r2SCAN+D3(BJ) predicts that C₆H₁₂Te₂ (P1̄, #2) has a volume of 11.5 Å³/atom.
MACE-MPA-0 (machine-learned potential) predicts that Pt₅Cu₂Ni (R3̄m, #166) has a volume of 14.4 Å³/atom.
r2SCAN predicts that CeNiAlSn₃ (Cmcm, #63) has a density of states within about 0.4 eV of the Fermi level of 1.089 states/eV per atom.
rev-vdW-DF2 predicts that NbMo3Se6Te2 (Cm) has a density of states within about 0.4 eV of the Fermi level of 0.352 states/eV per atom.
r2SCAN+D3(BJ) gives C₁₂H₁₀CuN₁₂ (P1̄, #2) (+0.75% (001) biaxial strain) a longest distance from H to its first shell of neighbours of 1.083 Å and a strain normal to the (001) plane of -0.700 %.
HSE06 gives Mo₃Se₂S₂Te₂ (Cm, #8) (at 4.5 gigapascals) a calculated band gap of 0.88 eV.
When unstrained GeO2 (P3221) is measured, the volume is 13.53 Å³/atom (diffraction). PBEsol gives hexagonal germania (-1% strain applied along the [0001] axis) a volume of 13.6 Å³/atom.
PBEsol+DMFT predicts that Pd₄Au₂Ag₃ (C2/m, #12) has a largest lasting moment of a d shell in the paramagnet of 0.015 μB, a largest instantaneous moment of a d shell of 0.598 μB and a mass enhancement of the quasiparticles of 1.028.
r2SCAN gives MgErNi4 (F-43m) a net moment of 0.57 μB/atom.
As measured, SrPbO3 (Pnma) has a band gap of 1.76 eV (optical). HSE12s gives strontium plumbate (SrPbO₃) (I4/mcm, #140) a calculated band gap of 1.04 eV.
SOGGA predicts that TiAuF₆ (Fm3̄m, #225) has a volume of 17.1 Å³/atom.
PBEsol gives TaCoNiPt (F4̄3m, #216) a lowest optical phonon at the zone centre (negative if imaginary) of 127.3 cm⁻¹.
r2SCAN gives ScHfNi₄Si₂ (Amm2, #38) an energy of formation of -0.74 eV/atom.
LDA gives Nb₃Ag (Pm3̄n, #223) a density of states within about 0.2 eV of the Fermi level of 1.420 states/eV per atom.
r2SCAN gives Cs₂Hg₂Br₂I₃Cl (Pm, #6) (+0.8% strain applied along the [001] axis) a lattice constant a of 8.065 Å, a lattice constant b of 6.778 Å, a lattice constant c of 8.809 Å, a density of 4.526 g/cm³, a mean distance to the nearest neighbour of 2.825 Å and a shortest distance from I to its first shell of neighbours of 2.743 Å.
SevenNet-0 (machine-learned potential) gives BaIn₂O₄ (P2₁/m, #11) (-1.6% (100) biaxial strain) an energy relative to the unstrained cell of 4.796 meV/atom and a mean in-plane stress, positive in tension of -3.016 GPa.
HSE06+D3 gives Hf2Te3SCl4 (Cm) a lattice constant a of 6.489 Å, a lattice constant b of 12.42 Å, a lattice constant c of 7.377 Å, a density of 5.500 g/cm³, a mean distance to the nearest neighbour of 2.527 Å and a β of the conventional cell of 111.9 °.
rev-vdW-DF2 gives Mn2IrNi3Ga2 (P-4m2) a net moment of 1.00 μB/atom.
r2SCAN gives CaAu₄In₂ (I4/mmm, #139) a lattice constant a of 7.102 Å, a lattice constant c of 5.765 Å, a density of 12.08 g/cm³, a mean distance to the nearest neighbour of 2.862 Å, a shortest distance from Au to its first shell of neighbours of 2.809 Å and a longest distance from Au to its first shell of neighbours of 3.067 Å.
PET-OMAD-S (machine-learned potential) gives Sc₄AsTe₄ (C2/m, #12) an energy of formation of -1.31 eV/atom.
GLLB-SC gives CsCl-type barium sulphide (at 1.5 gigapascals) a mean electron mass of 0.39 m_e.
HSE06+D3(BJ) gives Hf₂ZrSe₄Te₂ (Cm, #8) (at 8 gigapascals) a density of states within about 0.2 eV of the Fermi level of 0.103 states/eV per atom.
PBEsol+SOC predicts that titanium orthosilicate (TiSiO₄) (I4̄m2, #119) has a calculated band gap of 2.07 eV.
r2SCAN gives W3MoCu2Al10 (P4/mmm) (+0.5% biaxial strain in the (001) plane) a lattice constant a of 5.340 Å, a lattice constant c of 8.181 Å, a density of 7.435 g/cm³, a mean distance to the nearest neighbour of 2.669 Å, a shortest distance from Cu to its first shell of neighbours of 2.670 Å and a longest distance from Cu to its first shell of neighbours of 2.717 Å.
PET-OMat-S (machine-learned potential) gives Rb₂FeF₅ (P4/mmm, #123) (uniaxial strain ∥ [001]: +3%, transverse dimensions constant) an energy relative to the unstrained cell of 4.465 meV/atom and a uniaxial stress, positive in tension of 2.257 GPa.
HSE06 gives NiAgPd₂In₂ (P3m1, #156) an energy of formation of -0.42 eV/atom.
PBEsol gives TiCoSi (P-62m) a volume of 12.6 Å³/atom.
PBEsol+DMFT predicts that MnHfSb2 (P-3m1) has a largest lasting moment of a d shell in the paramagnet of 3.651 μB and a largest instantaneous moment of a d shell of 3.777 μB.
PBEsol gives In₄NAs₃ (Pmm2, #25) (-0.75% (001) biaxial strain) a volume of 24.3 Å³/atom.
r2SCAN+D3(BJ) predicts that Cd2SnGeS6 (R3) has a hole mass (harmonic mean over directions) of 0.707 m_e.
HSE06 gives CoSnF₆ (R3̄, #148) a net moment of 0.38 μB/atom.
Stillinger-Weber (force field) gives CdZn₂Te₃ (P3m1, #156) a volume of 30.1 Å³/atom.